r2SCAN predicts that CaZrHg6 [Fm-3m, no. 225] has a net magnetic moment μ of 0.00 Bohr magnetons per atom.
PBEsol gives BaCu2Ga [R-3m, no. 166] a 300 K nanowire resistivity for a square cross section 8 nm on a side of 24.7 μΩ-cm.
r2SCAN predicts that Rb2SrGeO4 [Pc, no. 7] has a net magnetic moment μ of 0.00 Bohr magnetons per atom.
r2SCAN+rVV10, from the optical spectrum predicts that Rb2C6H [P-3m1] has a ħω_p (Drude) of 3.88 eV.
r2SCAN gives K3TlF6 [Pn-3, no. 201] a net magnetic moment μ of 0.00 Bohr magnetons per atom.
HSE06 gives Ba3LaP3 [R3c, no. 161] a calculated E_g (direct) of 1.54 eV.
r2SCAN+rVV10 gives BaSrAs2 [P63/mmc, no. 194] a calculated E_P at the smallest direct gap of 0.86 eV and a calculated blueshift of the optical absorption onset from the electronic band gap of 0.31 eV.
r2SCAN+rVV10 gives B3 lithium chloride a volume per atom of 20.1 Å³/atom. Experimentally, LiCl (Fm-3m) has a volume of 17.00 Å³/atom (diffraction).
PBEsol predicts that LiBePdBr5 [Pm] (compare: mixture) has a PBEsol equilibrium volume of 26.32 Å³/atom and a PBEsol formation enthalpy ΔH_f at 0 K of -0.856 eV per atom.
r2SCAN gives Ba2CaBr6 [Immm, no. 71] a volume per atom of 35.6 Å³/atom.
r2SCAN, of the electrons alone, at long wavelengths gives Li2PbSiO4 [Pmn21] a refraction index of 1.954 and a linear birefringence of 0.025.
r2SCAN predicts that Sc2Ti2O7 [C2/m, no. 12] (window: 120 400) has a dominant Raman peak position (120–400 cm⁻¹ window) of 225 cm^-1, a Raman scattering efficiency of the strongest peak in the 120–400 cm⁻¹ range of 333.8 10⁻⁹ per cm and steradian, a combined scattering efficiency of all Raman peaks from 120 to 400 cm⁻¹ (longitudinal optical phonons omitted) of 1010.8 10⁻⁹ per cm and steradian, a Raman area ratio A_peak/A_total (strongest peak within 120–400 cm⁻¹ over full spectrum) of 7 % and a frequency of the highest optical mode at q = 0 neglecting LO–TO splitting of 784 cm^-1.
at 0 K, r2SCAN+rVV10 gives Sr3As2O3Te3 [R3m] a largest component of the clamped Pockels tensor of 11.91 pm/V, a maximum clamped electro-optic figure of merit n³r of 169.4 pm/V and a n³r^S/ε in the optimum orientation (ε ∥ applied field) of 14.95 pm/V.
r2SCAN gives NaNbO2(OH)2 [Pc] a formation energy per atom of -2.04 eV per atom.
r2SCAN+rVV10 predicts that CaI2 [P-3m1] has a crystal density of 4.05 g/cm³, an E_hull (compound itself excluded from the hull) of -704 meV atom⁻¹ and an atomisation energy per atom of 3.56 eV per atom. In experiments on it, the density is 3956 kg/m³ (298 K) and the cohesive energy is 227.5 kcal/mol (298 K).
optB86b-vdW predicts that 2H-CdI2 [P-3m1] has a volume per atom of 35.8 Å³/atom. Measurements on CdI2 (P3m1) find a volume of 35.47 Å³/atom (diffraction).